First-principles data

When Ag₃SnF₇ [#8] is calculated with r2SCAN meta-GGA, the mass per unit volume is 6.131 g/cm³, the average nearest-neighbor distance ⟨d_NN⟩ is 2.125 angstrom, the unit cell dimension a is 7.775 angstrom, the unit cell dimension b is 7.464 angstrom, the c-axis lattice parameter is 6.201 angstrom and the β (conventional cell) is 120.0 degrees.

We ran HSE06 hybrid DFT on V4ZnC2P [P-6m2] and found that its cell volume per atom is 11 Å³/atom.

We ran GGA-PBEsol on CdZn₃Te₃S [#38] (remark: doubtful) and found that its mean high-frequency relative permittivity is 8.526 and its long-wavelength index of refraction (isotropic average) is 2.920.

When LaCuSi₂ [#166] is calculated with r2SCAN meta-GGA, the basal-plane ρλ is 19.01 10⁻¹⁶ Ω m² and the bulk resistivity × MFP, c direction is 33.93 10⁻¹⁶ Ω m².

When NbMoRh₂Al₄ [#115] is calculated with HSE12s, the density of electronic states g(E) within roughly 0.2 eV on either side of the Fermi level is 0.470 states/eV per atom.

We ran MS1 on WIn2PO8 [Cmmm] and found that its density of electronic states g(E) within roughly 0.4 eV on either side of the Fermi level is 0.207 states/eV per atom.

When MgZn₃Zr₄Rh₄ [#107] is calculated with GGA-PBEsol, the cell volume per atom is 16 Å³/atom.

When Ca₆AgAuAl₄ [#139] is calculated with r2SCAN meta-GGA, the heat of formation is -0.3 eV/atom.

We ran GGA-PBEsol on SrCuBiF [P4/nmm] and found that its min. optical phonon freq. at Γ (imag. as negative) is 46.27 cm^-1.

When strontium digermanide [#166] is calculated with SCAN, the cell volume per atom is 27 Å³/atom. Experimentally, SrGe2 (P-3m1) has a volume of 25.11 Å³/atom (diffraction).

We ran GGA-PBEsol on rock-salt HfN [Fm-3m] (-1% biaxial strain in the (111) plane) and found that its basal-plane ρλ is 6.578 10⁻¹⁶ Ω m², its bulk resistivity × MFP, c direction is 6.444 10⁻¹⁶ Ω m², its E_strain is 3.437 meV atom⁻¹ and its mean biaxial stress (tension positive) is -4.909 GPa.

When Zr₃C₂N [#139] is calculated with GGA-PBEsol, the min. optical phonon freq. at Γ (imag. as negative) is 185.7 cm^-1, the ρ_ph(300 K) in the ab plane is 14.96 μΩ cm, the 300 K lattice-scattering resistivity along c is 14.53 μΩ cm, the total EPC strength λ is 0.393 and the electron MFP at 300 K is 9.995 nm.